First-principles data

1. KBrO3 (space group R3m): DFT (r2SCAN) frequency of the most intense Raman mode 800 1/cm, area fraction of the most intense Raman line in per cent 48, scattering efficiency of the strongest Raman line 420 ×10⁻⁹ per cm per sr, spectrally integrated Raman efficiency (all bands) 890 ×10⁻⁹ per cm per sr, directionally averaged high-frequency permittivity 2.76
2. PrBi2O4I (space group P4/mmm, No. 123): DFT (r2SCAN) frequency of the most intense Raman mode 56 1/cm, area fraction of the most intense Raman line in per cent 56, scattering efficiency of the strongest Raman line 750 ×10⁻⁹ per cm per sr, spectrally integrated Raman efficiency (all bands) 1300 ×10⁻⁹ per cm per sr, directionally averaged high-frequency permittivity 6.08
3. P2TeO7 (space group P-1, No. 2): r2SCAN+rVV10 and r2SCAN frequency of the most intense Raman mode 301 1/cm, area fraction of the most intense Raman line in per cent 17, scattering efficiency of the strongest Raman line 170 ×10⁻⁹ per cm per sr, spectrally integrated Raman efficiency (all bands) 960 ×10⁻⁹ per cm per sr, directionally averaged high-frequency permittivity 3.25
4. Li2CaGeO4 (space group I-42m, No. 121): DFT (r2SCAN) frequency of the most intense Raman mode 732 1/cm, area fraction of the most intense Raman line in per cent 63, scattering efficiency of the strongest Raman line 130 ×10⁻⁹ per cm per sr, spectrally integrated Raman efficiency (all bands) 210 ×10⁻⁹ per cm per sr, directionally averaged high-frequency permittivity 3.12
5. Cu4TiS4 (space group I-42m, No. 121): DFT (r2SCAN) frequency of the most intense Raman mode 406 1/cm, area fraction of the most intense Raman line in per cent 42, scattering efficiency of the strongest Raman line 8100 ×10⁻⁹ per cm per sr, spectrally integrated Raman efficiency (all bands) 20000 ×10⁻⁹ per cm per sr, directionally averaged high-frequency permittivity 9.14
6. BaLa2Se4 (space group I-42d, No. 122): r2SCAN+rVV10 and r2SCAN frequency of the most intense Raman mode 112 1/cm, area fraction of the most intense Raman line in per cent 37, scattering efficiency of the strongest Raman line 630 ×10⁻⁹ per cm per sr, spectrally integrated Raman efficiency (all bands) 1700 ×10⁻⁹ per cm per sr, directionally averaged high-frequency permittivity 7.45
7. Ba2BiAlS5 (space group Cmc2_1, No. 36): r2SCAN+rVV10 and r2SCAN frequency of the most intense Raman mode 284 1/cm, area fraction of the most intense Raman line in per cent 22, scattering efficiency of the strongest Raman line 620 ×10⁻⁹ per cm per sr, spectrally integrated Raman efficiency (all bands) 2800 ×10⁻⁹ per cm per sr, directionally averaged high-frequency permittivity 5.80
8. Bi4MgO8 (space group P1): DFT (r2SCAN) frequency of the most intense Raman mode 608 1/cm, area fraction of the most intense Raman line in per cent 16, scattering efficiency of the strongest Raman line 3300 ×10⁻⁹ per cm per sr, spectrally integrated Raman efficiency (all bands) 21000 ×10⁻⁹ per cm per sr, directionally averaged high-frequency permittivity 5.92
9. GeS (space group Imm2, No. 44): r2SCAN+rVV10 and r2SCAN frequency of the most intense Raman mode 245 1/cm, area fraction of the most intense Raman line in per cent 46, scattering efficiency of the strongest Raman line 8300 ×10⁻⁹ per cm per sr, spectrally integrated Raman efficiency (all bands) 18000 ×10⁻⁹ per cm per sr, directionally averaged high-frequency permittivity 8.06; vs experiment: GeS (Pnma): electronic permittivity 14.8 (along c)
10. Ag2MgSnS4 (space group I-4, No. 82): DFT (r2SCAN) frequency of the most intense Raman mode 333 1/cm, area fraction of the most intense Raman line in per cent 42, scattering efficiency of the strongest Raman line 5300 ×10⁻⁹ per cm per sr, spectrally integrated Raman efficiency (all bands) 13000 ×10⁻⁹ per cm per sr, directionally averaged high-frequency permittivity 5.87
11. SrBiO2(NO3) (space group Cm, No. 8): DFT (r2SCAN) frequency of the most intense Raman mode 57 1/cm, area fraction of the most intense Raman line in per cent 17, scattering efficiency of the strongest Raman line 250 ×10⁻⁹ per cm per sr, spectrally integrated Raman efficiency (all bands) 1500 ×10⁻⁹ per cm per sr, directionally averaged high-frequency permittivity 3.43
12. La2Ag2O2SeS (space group P4mm, No. 99): DFT (r2SCAN) frequency of the most intense Raman mode 88 1/cm, area fraction of the most intense Raman line in per cent 21, scattering efficiency of the strongest Raman line 430 ×10⁻⁹ per cm per sr, spectrally integrated Raman efficiency (all bands) 2100 ×10⁻⁹ per cm per sr, directionally averaged high-frequency permittivity 6.48
13. Ag4(SO4)Te (space group P2_13, No. 198): DFT (r2SCAN) frequency of the most intense Raman mode 51 1/cm, area fraction of the most intense Raman line in per cent 17, scattering efficiency of the strongest Raman line 690 ×10⁻⁹ per cm per sr, spectrally integrated Raman efficiency (all bands) 4200 ×10⁻⁹ per cm per sr, directionally averaged high-frequency permittivity 6.35
14. Cu2BeSiS4 (space group I-42m, No. 121): DFT (r2SCAN) frequency of the most intense Raman mode 378 1/cm, area fraction of the most intense Raman line in per cent 40, scattering efficiency of the strongest Raman line 1300 ×10⁻⁹ per cm per sr, spectrally integrated Raman efficiency (all bands) 3300 ×10⁻⁹ per cm per sr, directionally averaged high-frequency permittivity 6.58
15. Lu2O3 (space group Ia-3, No. 206): DFT (r2SCAN) frequency of the most intense Raman mode 393 1/cm, area fraction of the most intense Raman line in per cent 64, scattering efficiency of the strongest Raman line 95 ×10⁻⁹ per cm per sr, spectrally integrated Raman efficiency (all bands) 150 ×10⁻⁹ per cm per sr, directionally averaged high-frequency permittivity 3.87; vs experiment: electronic permittivity 4
16. RuSbAs (space group Pmn2_1, No. 31): DFT (r2SCAN) frequency of the most intense Raman mode 217 1/cm, area fraction of the most intense Raman line in per cent 28, scattering efficiency of the strongest Raman line 6400 ×10⁻⁹ per cm per sr, spectrally integrated Raman efficiency (all bands) 23000 ×10⁻⁹ per cm per sr, directionally averaged high-frequency permittivity 21.21